PBEsol run on rhombohedral VCrB4 in R3m, #160 finished: average volume per atom = 7.9 Å³ per atom
rev-vdW-DF2 run on α-ZrNCl in Pmmn finished: average volume per atom = 19.8 Å³ per atom; vs measured: ZrNCl (R-3m): volume = 17.29 Å³/atom (diffraction)